DFT results

[DFT-HSE06] Be2Sn3Se3S3Cl4 (No. 2): calculated least direct gap = 1.99 eV
[DFT-HSE06] cubic CsHgCl3 (Pm-3m): calculated least direct gap = 2.01 eV
[DFT-HSE06] Zn4TeSe2S (No. 121): calculated least direct gap = 2.33 eV, calculated band gap with spin-orbit coupling = 2.19 eV, density = 5.09 g/cm³, energy above competing phases = 22 meV/atom
[DFT-r2SCAN] Ca2VSbO6 (No. 36): calculated least direct gap = 3.01 eV
[r2SCAN+rVV10] CuIn5Te8 (No. 111): calculated least direct gap = 0.67 eV; vs observed: CuIn5Te8 (alloy, I-42m): band gap = 0.94 eV (UV-vis absorption)
[DFT-HSE06] AcVO3 (No. 15): calculated least direct gap = 2.78 eV, density = 8.66 g/cm³, energy above competing phases = -143 meV/atom
[DFT-HSE06] Zn2Mo3O8 (No. 186): calculated least direct gap = 2.99 eV, calculated band gap with spin-orbit coupling = 2.99 eV, density = 6.38 g/cm³; vs observed: smallest direct gap = 1.9 eV (single crystal, photoelectrochemical photocurrent spectrum), band gap = 1.9 eV
[r2SCAN+U] Sn7GeW8O33 (No. 1): calculated least direct gap = 1.31 eV
[DFT-HSE06] La2Bi3Ga3O12 (No. 173): calculated least direct gap = 4.54 eV, calculated band gap with spin-orbit coupling = 4.27 eV, density = 6.44 g/cm³, energy above competing phases = 37 meV/atom
[DFT-HSE06] LaAuO (No. 129): calculated least direct gap = 0.89 eV
[DFT-HSE06] La2CuAlO6 (R-3): calculated least direct gap = 2.46 eV, calculated band gap with spin-orbit coupling = 2.39 eV
[DFT-HSE06] NaCr4Tc(CO)20(C2HNF2)3(CN)F2 (No. 1): calculated least direct gap = 2.11 eV
[DFT-HSE06] Na2GaIO6 (P21/c): calculated least direct gap = 2.87 eV
[DFT-HSE06] ThAl4C4 (No. 164): calculated least direct gap = 0.97 eV, calculated band gap with spin-orbit coupling = 0.33 eV
[PBE0] Tl3PaF8 (No. 221): calculated least direct gap = 5.31 eV, density = 6.87 g/cm³, energy above competing phases = -10 meV/atom
[DFT-HSE06] CsWS3 (C2/m): calculated least direct gap = 2.29 eV